Simulation summary

- AlLaCaBaSe$_{5}$ (Fmmm): r2SCANh calculated minimum vertical gap between the valence and conduction bands 2.12 eV, calculated SOC-corrected band gap 2.12 eV, mass density 5.08 g cm⁻³, decomposition energy (negative if stable) 53 meV per atom
- HfTi7N8 (Fm-3m), neutral N vacancy, N-rich: DFT-r2SCAN E$_{f}$ 2.91 eV
- CuNbWO6 (R3): DFT-HSE06 formation energy from the elements -2.03 eV/atom
- Ru$_{2}$YSb (Fm-3m): r2SCAN+rVV10 formation energy from the elements -0.46 eV/atom
- Al$_{13}$Pd$_{7}$ (Pm): DFT-r2SCAN magnetization M 0.00 Bohr magnetons per atom
- BaLu2Te4 (Pnma): DFT-HSE06 calculated minimum vertical gap between the valence and conduction bands 1.33 eV, calculated SOC-corrected band gap 1.07 eV
- OsPPo (P2$_{1}$/c): DFT-r2SCAN atomic volume 20.1 Å³/atom
- Zn$_{3}$Cu$_{16}$Zr$_{5}$ (P-43m), (210) surface: DFT-r2SCAN surface energy 1.80 J/m²
- CoNi2OsIr2Pt4 (P4/mmm): DFT-r2SCAN calculated bandgap 0.00 eV
- Nb$_{6}$Ra$_{4}$O$_{13}$ (I4mm): DFT-r2SCAN atomic volume 14.7 Å³/atom
- ScNb2Tc2 (R-3m): DFT-r2SCAN formation energy from the elements -0.30 eV/atom
- InLuSr$_{3}$O$_{6}$ (R-3c), (12-32) surface: DFT-r2SCAN surface energy 1.18 J/m²
- In$_{2}$Mg$_{3}$Cl$_{8}$ (R-3m): DFT-HSE06 calculated minimum vertical gap between the valence and conduction bands 4.23 eV
- Ta$_{4}$Hf$_{2}$C$_{5}$ (C2): DFT-r2SCAN formation energy from the elements -0.85 eV/atom
- RbAc4Sb3S2 (R3m): r2SCAN+rVV10 mass density 6.44 g cm⁻³, decomposition energy (negative if stable) 49 meV per atom, cohesive energy 4.80 eV/atom
- zinc tin phosphide (ZnSnP$_{2}$) (Cm): DFT-r2SCAN ε$_{∞}$ (r2SCAN) 11.04; vs observed: ZnSnP2 (disordered zincblende, F-43m): electronic permittivity = 8.3 (300 K)
- Ir$_{7}$CuO$_{17}$ (P-1): DFT-r2SCAN G 90 GPa, Young's modulus (Y) 238 GPa
- Al$_{4}$Ag$_{2}$AsPS$_{4}$ (Pmc2$_{1}$): DFT-r2SCAN formation energy from the elements -0.81 eV/atom
- Ga$_{3}$Co$_{4}$Ge (R-3m): DFT-r2SCAN (remark: the magnetic order is undecided) maximum on-site magnetic moment 0.87 Bohr magnetons, saturation magnetisation μ_0M_s 0.00 T, magnitude of the spin polarisation of the Fermi-level density of states 0.00 %, FM stabilisation energy against the most favourable competing order -3 meV per magnetic atom
- CeTe$_{3}$O$_{8}$ (Ia-3): DFT-r2SCAN formation energy from the elements -1.70 eV/atom
- FeSc$_{2}$ (P-1): DFT-r2SCAN (remark: the magnetic order is undecided) maximum on-site magnetic moment 2.31 Bohr magnetons, saturation magnetisation μ_0M_s 0.00 T, magnitude of the spin polarisation of the Fermi-level density of states 0.00 %, FM stabilisation energy against the most favourable competing order -4 meV per magnetic atom
- In$_{2}$SiO$_{5}$ (Pnnm): r2SCAN+rVV10 calculated bandgap 2.80 eV
- Ni$_{16}$V$_{3}$Ta$_{3}$Si$_{7}$ (Fmm2): DFT-r2SCAN mass density 8.98 g cm⁻³, decomposition energy (negative if stable) -5 meV per atom, cohesive energy 5.55 eV/atom, density of states at the Fermi level 0.47 per eV per atom
- Sc$_{3}$SbSe$_{2}$ (C2/c): DFT-r2SCAN mass density 5.20 g cm⁻³, decomposition energy (negative if stable) 42 meV per atom, cohesive energy 4.85 eV/atom, density of states at the Fermi level 0.52 per eV per atom
- Ca3TeO6 (P-31c): DFT-r2SCAN depth of the electron polaron state below the conduction band minimum 2.03 eV, self-trapping energy E$_{ST}$ for electrons 0.51 eV, E$_{ST}$ (electron localised on a metal or metalloid) 0.51 eV
- La2CrRuO6 (P21/c), neutral O vacancy, O-rich: DFT-r2SCAN E$_{f}$ 4.65 eV
- HfPdBa$_{2}$O$_{6}$ (Fm-3m), neutral O vacancy: DFT-r2SCAN change in net magnetic moment per vacancy 0.00 Bohr magnetons
- CdLuAsSe (P3m1), (01-12) surface: r2SCAN+rVV10 surface energy 0.66 J/m²
- Ti30WMo6N39 (P-31m), rich: N: DFT-PBEsol surface energy of the most stable facet and termination in the N-rich limit 1.87 J/m², work function Φ for the most stable facet and termination at the N-rich limit 7.45 eV
- W$_{2}$Nb$_{2}$Sc$_{3}$CsO$_{16}$ (P2/c), (100) surface: HSE06, as a correction to r2SCAN HSE06 ionization potential of the most stable surface 4.17 eV, HSE06 electron affinity -0.73 eV
- wurtzite GaSb (P63mc): QSGW calculated bandgap 0.98 eV; vs observed: GaSb (P63mc): band gap = 0.84 eV (nanostructure, monochromated valence EELS onset)
- Zr3N4 (I4132), (100) surface: DFT-r2SCAN (remark: on (100), C next to Zr, H to N and Zr) dissociative adsorption barrier of gas-phase CH$_{4}$ (r2SCAN) 0.76 eV, E$_{a}$(CH$_{4}$* dissociation, r2SCAN) 0.94 eV, r2SCAN transition-state energy for CH$_{4}$ dissociation 0.76 eV